First-principles data

Calculations on Cd4Mg2Se5Te (Cm) with PET-OMat-S (machine-learned potential) yield an elastic Debye temperature of 192.1 K.
Calculations on Fr2RbK3H6 (Cm) with r2SCAN yield a static dielectric constant of 8.8.
With LDA, we obtain for Ca2Mg2Au4AlGa (C222) (-4.5% biaxial strain parallel to (010), zero out-of-plane strain) (remark: doubtful) a density of states within about 0.2 eV of the Fermi level of 0.403 states/eV per atom.
With PBEsol, we obtain for Heusler ScCu2In (Fm-3m) (under biaxial strain of +1% in the (001) plane) a volume of 15.9 Å³ per atom. As measured, unstrained ScCu2In (Fm-3m) has a volume of 16.09 Å³/atom (diffraction).
Calculations on Ba2CaMgN8 (C2) with TPSS yield a density of states within about 0.4 eV of the Fermi level of 0.498 states/eV per atom.
With HSE06, we obtain for GaAl2N3 (Imm2) a calculated band gap of 4.54 eV. Measurements on GaAl2N3 (alloy, P63mc) find a band gap of 4.87 eV (film, optical transmittance and reflectance).
With SevenNet-l3i5 (machine-learned potential), we obtain for Ba4SbTe2I (I4/mmm) a volume of 44.9 Å³ per atom.
With BEEF-vdW, we obtain for ZrPt2S2Se4 (C2/m) a hole mass (harmonic mean over directions) of 0.533 m_e.
With PBEsol, we obtain for BaGeSb (P-6m2) a formation energy of -0.61 eV per atom.
With PBEsol, we obtain for KSe (Immm) a volume of 35.8 Å³ per atom.
With PBEsol, we obtain for Y2ScAlO6 (C2/m) a formation energy of -3.47 eV per atom.
Calculations on Be2SSe (I-42d) (at 12 GPa) with r2SCAN (remark: without LO-TO splitting) yield a highest zone-center phonon frequency of 711 cm⁻¹.
Calculations on Ti4InSnC2 (P-6m2) with PET-MAD-S 1.6 (machine-learned potential) yield a lowest optical phonon at the zone centre (negative if imaginary) of 64.48 cm⁻¹.
With PET-OMat-S (machine-learned potential), we obtain for Hf4Ge4Se3S (I4mm) a volume of 18.7 Å³ per atom.
Calculations on ReAlGe (P4/nmm) with r2SCAN yield a formation energy of -0.25 eV per atom.
With PET-OMat-S (machine-learned potential), we obtain for Ti2W3CN4 (P3m1) a volume of 10.2 Å³ per atom.
Calculations on Sr2AgAuNi2Si4 (C222) with HSEsol yield a density of states within about 0.2 eV of the Fermi level of 0.376 states/eV per atom.
Calculations on Ba2FeO3 (Immm) with HSE06 yield a volume of 17.5 Å³ per atom.
With r2SCAN, we obtain for TiCrN (P4/nmm) a density of states within about 0.2 eV of the Fermi level of 0.550 states/eV per atom.
Calculations on SrCu2O2 (I4_1/amd) (+2% axial strain in the [001] direction) with r2SCAN yield a lowest optical phonon at the zone centre (negative if imaginary) of 56.97 cm⁻¹, a mean electronic relative permittivity of 5.521, a long-wavelength refractive index (mean over directions) of 2.350 and a birefringence (extraordinary less ordinary index) of -0.087.
With vdW-DF3-opt2, we obtain for ε-TaN (P-62m) (at 2 gigapascals) a density of states within about 0.2 eV of the Fermi level of 0.098 states/eV per atom.
Calculations on Ti6CuRu2Zn3 (Cmmm) with r2SCAN yield a density of 6.996 g/cm³, a mean distance to the nearest neighbour of 2.653 Å, a lattice constant a of 4.358 Å, a lattice constant b of 13.08 Å, a lattice constant c of 6.240 Å and a mean distance from Ru to its 8 nearest neighbours of 2.645 Å.
Calculations on La6MnZnN2 (I4/mmm) (-1.2% biaxial strain in the (110) plane) with PBEsol (remark: without LO-TO splitting) yield a highest zone-center phonon frequency of 395 cm⁻¹.
With optB88-vdW, we obtain for rock salt CrC (under biaxial strain of +0.8% in the (110) plane) a net magnetic moment of 0.73 μB per atom.